Calculated properties

Calculations on the BaCl$_4$Sr(101) surface in #123 (film 12.3 angstroms in thickness) with r²SCAN yield an electron affinity (EA) of 1.61 eV.
Calculations on a (11-20) film of MgAl2Si2 (about 8 Å thick (on the ordered crystal's own axes), with Tl for the outermost Al) with GGA-PBEsol (remark: doubtful) yield a vacuum work function of 3.95 eV.
Calculations on the O$_\text{N}$ defect (site 3 of 5) in CrN$_5$W$_4$ in #38 (doped with 20% oxygen) with GGA-PBEsol yield a density of states within about 0.4 eV of the Fermi energy of 0.523 states/eV per atom, a spin polarisation in the vicinity of the Fermi level of 13.73 % and a M$_{tot}$ per cell of 2.67 μ_B.
With MACE-MPA-0 (machine-learned potential), we obtain for the MgO$_2$Zn(10-10) surface in #166 (film 3.5 angstroms in thickness) an E$_{surf}$ of 1.39 J/m^2.
Calculations on Hf$_2$N$_3$Ti in #12 with PET-OMat-S (machine-learned potential) yield an atomic volume of 11.1 Å³ per atom.
With GGA-PBE, we obtain for KNaSbNbO6 in F-43m an E$_{form}$ of -2.04 eV atom⁻¹.
With MACE-MPA-0+D3(BJ) (machine-learned potential), we obtain for P substituting for Se (site 2 of 2) in AlSe in P-6m2 (1 in 16) an energy of substitution of 1.26 eV.
Calculations on the Se$_\text{I}$ defect in KIF$_4$ (potassium tetrafluoroiodate) in #69 (1 of 4 replaced) with AM05 yield a M$_{tot}$ per cell of 1 μ_B and a largest atomic spin magnetic moment of 0.496 μ_B.
With GGA-PBE, we obtain for the Zn$_\text{Cu}$ defect (site 1 of 3) in Ag$_3$AlCu$_3$Sn in #6 (1 of 12 replaced) an energy of substitution of -0.17 eV.
Calculations on In₄AlGaN₆ in Cm, #8 with GGA-PBE yield an E$_{form}$ of -0.18 eV atom⁻¹.
With r²SCAN, we obtain for KOTl in #12 a lattice parameter along the a axis of 12.98 angstrom, a length of lattice vector b of 3.622 angstrom, a c-axis length of 6.254 angstrom, a crystallographic density D$_x$ of 6.123 g/cc, a mean nearest-neighbor separation of 2.448 angstrom and an average nearest-neighbor distance around K (CN = 3) of 2.685 angstrom. Experiment gives KOTl (C2/m) a = 12.87, b = 3.621, c = 6.286 Å (structure determination, on the paper's own axes).
Calculations on a two-dimensional crystal of AsMn$_2$PS$_6$ in #8 (1 monolayer) with rev-vdW-DF2 yield an E$_{form}$ of -0.37 eV atom⁻¹.
Calculations on Si2N2O in Cmc21 with PBE+D3(BJ) yield a theoretical electronic band gap of 5.14 eV.
Calculations on P substituting for Si (site 2 of 5) in Ge9Si5 in Cm (1 in 15) with PET-OMAD-S (machine-learned potential) yield an energy of substitution of 0.43 eV.
With revPBE, we obtain for the orthorhombic dimolybdenum carbide(001) surface (film 5.2 angstroms in thickness) a vacuum work function of 3.72 eV. Experimentally, Mo2C (phase not stated) has a work function of 4.74 eV.
Calculations on AlAsGaSb in #156 with GGA-PBE yield a theoretical electronic band gap of 0.00 eV.